Compound & Symmetry & System & Functional & Remark & Result & experiment \\
\hline
TaPdGeSi & Pmn2_1 & - & HSE06 hybrid DFT & - & formation energy -0.31 eV atom⁻¹ & - \\
Hf2MoSiC4 & P3m1 & +1.5% [1-100] uniaxial strain & AM05 & - & density of electronic states g(E) within roughly 0.2 eV on either side of the Fermi level 0.288 states/eV per atom; σ (uniaxial, tension positive) 2.756 GPa & - \\
Cu2OSe & I-42d & - & r2SCAN meta-GGA & - & lowest q = 0 optical phonon frequency ν_opt (minus sign if imaginary) 27.36 cm^-1 & - \\
Zr2Tl & I4/mmm & - & MS1 & - & density of electronic states g(E) within roughly 0.2 eV on either side of the Fermi level 0.701 states/eV per atom; average Fermi velocity 3.675 10⁵ m/s & - \\
wurtzite GaP & P63mc & - & GFN1-xTB (tight binding) & - & volume 22.5 A^3/atom & GaP (F-43m): volume 20.24 Å³/atom (diffraction) \\
HgGaBr & P3m1 & - & r2SCAN+rVV10 & without LO-TO splitting & highest optical phonon frequency at Γ 114 cm^-1 & - \\
Na3CuCl4 & I-42m & - & r2SCAN meta-GGA & - & single-crystal elastic constant C33 23.95 GPa; single-crystal elastic constant C44 6.31 GPa; Poisson's ratio (Voigt–Reuss–Hill average) 0.430; longitudinal sound speed in the polycrystalline material 3.643 km/s; polycrystalline transverse sound velocity 1.275 km/s; elastic Debye temperature θD 144.9 K & - \\
PtCu2Sn2 & P-6m2 & - & HSE06 hybrid DFT & - & density of electronic states g(E) within roughly 0.2 eV on either side of the Fermi level 0.223 states/eV per atom & - \\
HfIr2Cu & I4/mmm & - & PET-OMat-S (machine-learned potential) & - & volume 15.3 A^3/atom & - \\
CaSnS3 & Pnma & - & HISS & - & theoretical lowest direct band-gap energy E_dir 1.799 eV & CaSnS3 (orthorhombic, Pnma): band gap 1.72 eV (film) \\
CaAgAl4Ge2 & R-3m & - & PET-OMat-S (machine-learned potential) & - & bulk modulus K 61 GPa & - \\
CdHg5Te6 & P3m1 & -1.6% [0001] uniaxial strain & r2SCAN meta-GGA & without LO-TO splitting & highest optical phonon frequency at Γ 149 cm^-1 & - \\